{"compound": "Mn2SiSe4", "space_group": "I-42m", "method": "PET-OMat-S (machine-learned potential)", "remark": "doubtful: it relaxed to a cell whose proportions differ from the given one's by over 8%", "volume per atom [Å3/atom]": 26.8}
{"compound": "Ni2Se3", "space_group": "Cmcm", "method": "B3PW91", "calculated direct gap E_g,dir [eV]": 1.750, "median photon energy hν for optical transitions [eV]": 3.765}
{"compound": "Pt4FeZn3", "space_group": "I4/mmm", "method": "SevenNet-l3i5 (machine-learned potential)", "shear modulus (VRH average) [GPa]": 43.41, "Young's modulus (Voigt–Reuss–Hill average) [GPa]": 120.8, "C11 [GPa]": 234.8, "C12 [GPa]": 159.6, "C13 [GPa]": 161.1, "C33 [GPa]": 228.4}
{"compound": "Ba2LaTaO6", "space_group": "R-3", "system": "+1.5% uniaxial strain along [1-100]", "method": "G0W0+BSE", "remark": "doubtful", "binding energy of the lowest Q = 0 exciton [eV]": 0.616, "n(589 nm) with excitonic effects": 2.205}
{"compound": "Li2Ti7Nb6O30", "space_group": "P3", "system": "-1.5% uniaxial strain along [1-100]", "method": "DFT-PBEsol", "remark": "doubtful", "electron effective mass m* [m₀]": 2.01}
{"compound": "Pb2TaO4", "space_group": "I4/mmm", "method": "DFT-PBEsol", "DOS near E_F (about ±0.2 eV) [states/eV per atom]": 0.372}
{"compound": "Fe7Ge", "space_group": "Fm-3m", "method": "DFT-PBEsol", "volume per atom [Å3/atom]": 11.4}
{"compound": "PdSi", "space_group": "Pm-3m", "method": "DFT-r2SCAN", "bulk modulus B [GPa]": 162}
{"compound": "hexagonal BN", "system": "-4.5% biaxial strain in the (0001) plane, other dimensions held", "method": "DFT (LDA)", "electron effective mass m* [m₀]": 0.50}
{"compound": "WCo4", "space_group": "I4/m", "method": "DFT-PBEsol", "E_f [eV/atom]": 0.00}
{"compound": "ZrNbZn6", "space_group": "Amm2", "method": "DFT-PBEsol", "E_f [eV/atom]": -0.22}
{"compound": "HfTi3Si2C6", "space_group": "P3m1", "system": "+1.6% uniaxial strain along [11-20]", "method": "DFT-PBEsol", "calculated band gap [eV]": 0.75}
{"compound": "WMo3S4Se2Te2", "space_group": "P3m1", "system": "P3m1 order with 8% unlike pairs", "method": "mBEEF", "remark": "doubtful: it includes the strain energy of another functional's geometry", "E_f [eV/atom]": -0.57}
{"compound": "LaYScGaC", "space_group": "Pmmm", "method": "DFT-r2SCAN", "DOS near E_F (about ±0.4 eV) [states/eV per atom]": 0.442}
{"compound": "RhFeBi2O8", "space_group": "Cmmm", "method": "DFT-r2SCAN", "volume per atom [Å3/atom]": 12.2}
{"compound": "Pt5Li", "space_group": "P4/mmm", "system": "on the lattice of Pt5Cu", "method": "PET-OMat-S (machine-learned potential)", "bulk modulus B [GPa]": 117}
{"compound": "Na2O", "space_group": "P6_3/mmc", "method": "PBEsol+D3(BJ)", "remark": "doubtful: it includes the strain energy of another functional's geometry", "total energy with respect to the R-3m structure [meV atom⁻¹]": 123.2}
{"compound": "MoPt3S8", "space_group": "C2/m", "method": "r2SCAN+rVV10", "DOS near E_F (about ±0.4 eV) [states/eV per atom]": 0.285}
{"compound": "Ca2Nb2O7", "space_group": "C2/m", "method": "MS0", "remark": "doubtful", "directionally averaged hole effective mass (harmonic mean) [m₀]": 1.972}
{"compound": "Bi3RuMn2O9", "space_group": "C2/m", "method": "DFT-PBEsol", "DOS near E_F (about ±0.4 eV) [states/eV per atom]": 0.381, "electron spin polarization in an energy window around E_F [%]": -5.40, "largest single-site spin moment (m_max) [μ_B]": 3.483}
{"compound": "C4F12O5Sb2", "space_group": "C2/c", "system": "at 1 GPa", "method": "r2SCAN+D3(BJ)", "volume per atom [Å3/atom]": 12.9, "measured": "C4F12O5Sb2 (C2/c) at ambient pressure: volume = 14.76 Å³/atom (diffraction)"}
{"compound": "ordered In0.25Sc0.75N", "space_group": "R3m", "system": "+1.2% biaxial strain in the (0001) plane", "method": "SevenNet-l3i5 (machine-learned potential)", "strain energy E_s [meV atom⁻¹]": 3.230, "mean in-plane normal stress in the tension-positive convention [GPa]": 2.824}
{"compound": "Cu6Si", "space_group": "R-3m", "method": "GFN1-xTB (tight binding)", "volume per atom [Å3/atom]": 14.1}
{"compound": "Cu2B2S3Se", "space_group": "Pc", "system": "+3% uniaxial strain along [100], other dimensions held", "method": "DFT-r2SCAN", "median photon energy hν for optical transitions [eV]": 5.605, "strain energy E_s [meV atom⁻¹]": 8.344, "applied uniaxial stress (σ > 0 for tension) [GPa]": 6.042}
{"compound": "WPt2Co", "space_group": "Cmcm", "system": "at 6 GPa", "method": "r2SCAN+rVV10", "magnetic moment per atom [μB/atom]": 0.47}
{"compound": "NbWSe4", "space_group": "Cm", "method": "rev-vdW-DF2", "E_f [eV/atom]": -0.71}
{"compound": "YScGe", "space_group": "I4/mmm", "method": "DFT-r2SCAN", "DOS near E_F (about ±0.2 eV) [states/eV per atom]": 1.091}
{"compound": "CuAu2Sn4", "space_group": "R-3m", "method": "DFT-r2SCAN", "E_f [eV/atom]": -0.05}
{"compound": "Mo8Pd", "space_group": "I4/mmm", "method": "SevenNet-0 (machine-learned potential)", "shear modulus (VRH average) [GPa]": 33.17, "Young's modulus (Voigt–Reuss–Hill average) [GPa]": 95.09, "C11 [GPa]": 271.2, "C12 [GPa]": 216.1, "C13 [GPa]": 221.2, "C33 [GPa]": 288.7}
{"compound": "V4Ru8Ga3Si", "space_group": "Pmmm", "system": "-3% uniaxial strain along [010], other dimensions held", "method": "DFT-r2SCAN", "average nearest-neighbour interatomic distance [Å]": 2.548, "shortest bond length from Si to its first coordination sphere [Å]": 2.539, "longest center-to-vertex distance in the Si coordination polyhedron [Å]": 2.539}
{"compound": "MgCd2Te3", "space_group": "Cm", "system": "Cm order", "method": "DFT-HSE06", "relative energy E_rel (reference: Cc ordering) [meV atom⁻¹]": 0.069}
{"compound": "NiAg2Cu2Ir2", "space_group": "P1", "system": "P1 order with 68% unlike pairs", "method": "HSE12s", "calculated band gap [eV]": 0.00}